Calculated properties

the (110) TiV2 surface [#139] (d_slab = 8.6 Å) was studied in HSE06, where its calculated electronic band gap equals 0.00 eV.
Within r2SCAN+D3(BJ)-ATM, a Cs dopant on a Ba site in rock-salt BaO (substituted fraction x = 1/27) is found to have a ΔE_sub of 4.01 eV.
Nb2Mn3Pt [P63/mmc] was studied in LDA, where its mean density of states in a window of roughly ±0.4 eV centred on EF equals 1.027 states/eV per atom.
Within r2SCAN+rVV10, neutral Se on the Pd site (12-fold site) in Pd5SeSn [#123] (supercell size: 28 atoms) is found to have a mean density of states in a window of roughly ±0.4 eV centred on EF of 0.511 states/eV per atom.
A Pb dopant on a Ga site (2-fold site) in Ga4NiSc [#11] (substituted fraction x = 1/16) was studied in r²SCAN, where its cell length a equals 4.015 Å, its length of lattice vector b equals 6.609 Å, its c-axis lattice parameter equals 7.640 Å, its average distance from the impurity site to its closest neighbour equals 2.526 Å and its volume change per atom equals 3.333 %.
Within HSE06, ordered Cd0.4Zn0.6S0.2Se0.8 [#160] is found to have a calculated largest energy gap near the Fermi level of 1.824 eV and a calculated electronic gap between occupied and empty levels of 1.824 eV.
Ca4O13STa4 [#1] (closely spaced dopants) was studied in r2SCAN+rVV10 (remark: doubtful: it includes the strain energy of another functional's geometry), where its pair interaction energy E_int (negative values indicate attraction) equals -0.545 eV.
The (001) surface of SrP2 [P21/c] (8.9 Å film) was studied in LDA (remark: doubtful: it includes the strain energy of another functional's geometry), where its surface energy per unit area equals 0.81 J m-2.
Within GGA-PBEsol, the (100) Br4InK3 surface [#139] (d_slab = 16.3 Å) is found to have a conduction band minimum below the vacuum level of 2.00 eV.
Within GGA-PBEsol, a neutral Se vacancy in RbSe2V [#70] (supercell size: 32 atoms) is found to have an average outward displacement of the defect's nearest neighbors of 0.026 Å and a largest displacement of a host atom of 0.414 Å.
A sheet of HfSTe [P3m1] (3 layers) was studied in LDA (remark: doubtful), where its WF equals 4.88 eV.
the (100) NbRh5 surface [#65] (d_slab = 3.8 Å) was studied in HISS, where its calculated electronic band gap equals 0.00 eV.
The (010) surface of MgCdS2 [Pna21] (12.2 Å film) was studied in WC, where its calculated electronic band gap equals 2.38 eV.
Within HSE06, NiRhSb2Sr [#129] (remark: doubtful: it includes the strain energy of another functional's geometry) is found to have a ΔEf of -0.75 eV atom⁻¹.
A neutral As vacancy (site 4 of 6) in ordered In0.25Al0.75P0.25As0.75 [#156] (supercell size: 48 atoms) was studied in r²SCAN, where its average outward displacement of the defect's nearest neighbors equals -0.237 Å and its largest displacement of a host atom equals 0.315 Å.
A Sb dopant on a Ti site in L10 AlTi (substituted fraction x = 1/16) was studied in PET-MAD-S 1.6 (machine-learned potential), where its ΔE_sub equals 0.98 eV.
Within HSE06, C2Mg [#136] is found to have a volume of 12.7 Å^3/atom.
Within r2SCAN+rVV10+SOC, a Cl dopant on a Te site in ordered SnS0.5SeTe0.5 [#12] (substituted fraction x = 1/4) (remark: doubtful: it includes the strain energy of another functional's geometry) is found to have a ΔE_sub of -1.28 eV.
the (110) GeIr surface [#62] (d_slab = 4.5 Å) was studied in GGA-PBEsol, where its calculated electronic band gap equals 0.00 eV. Experiment gives bulk GeIr (Pnma) a band gap of 0 eV (a metal, no gap).
Within GGA-PBEsol, TaRh [P4/mmm] is found to have a volume of 15.4 Å^3/atom.
Within MGGAC, ordered In0.2Ga0.8Sb [#44] is found to have a threshold energy for strong absorption (10 per micrometer) of 2.210 eV, a reflectance R at λ = 589 nm of 37.81 %, a real part of the complex refractive index at 193 nm of 0.956 and an extinction coefficient at 193 nm of 2.392.
Heusler Co2GaMn [#225] was studied in r2SCAN-L, where its net spin magnetization integrated over the cell equals 33.02 Bohr magnetons and its max. atomic spin moment ms equals 2.750 Bohr magnetons. Experimentally, it has an ordered moment of 3 μB (L21, for Mn).
Within HSE06, Al4InNi8SnY2 [#12] is found to have a calculated electronic band gap of 0.00 eV.
Within MACE-MPA-0 (machine-learned potential), Al4As4CdSe [#160] is found to have a GH of 28.49 GPa, a polycrystalline Young's modulus (Hill) of 75.50 GPa, an elastic constant C11 of 118.3 GPa, an elastic constant C12 of 52.11 GPa, an elastic constant C13 of 44.72 GPa and an elastic constant C33 of 128.3 GPa.
Within GGA-PBEsol, Mn5RbS8 [#12] is found to have an average bond length from Mn to its 6 closest atoms of 2.313 Å.
A neutral Ba vacancy in ordered Ba0.5Sr0.5Zn [#160] (28-atom simulation cell, with respect to the elemental phases) was studied in PET-OMat-S (machine-learned potential), where its ΔEf equals 0.94 eV.
Within HSE06, the (110) Ir4Ti4Zr5 surface [#87] (d_slab = 14.9 Å) (remark: doubtful: it includes the strain energy of another functional's geometry) is found to have a surface energy per unit area of 2.28 J m-2.
Within r2SCAN+SOC, an Ag dopant on a Ta site in 211 MAX phase AlCTa2 (substituted fraction x = 1/16) is found to have a ΔE_sub of 3.28 eV.
A Pb dopant on a Bi site in BiK2ScTe4 [#10] (substituted fraction x = 1/4) was studied in r2SCAN+rVV10, where its ΔE_sub equals 0.40 eV.
Within r²SCAN, a sheet of Si2Te3 [P-31m] (1 layer) is found to have a mean density of states in a window of roughly ±0.2 eV centred on EF of 0.428 states/eV per atom.
A neutral Sc-on-Pd antisite in Sc2Pd2Sn [R-3m] (35-atom cell, from the pure elements) was studied in PET-OMAD-S (machine-learned potential), where its ΔEf equals 1.42 eV.
A two-dimensional structure of MoS3SeTa [#26] (2-layer slab) was studied in MS0, where its calculated electronic band gap equals 0.00 eV.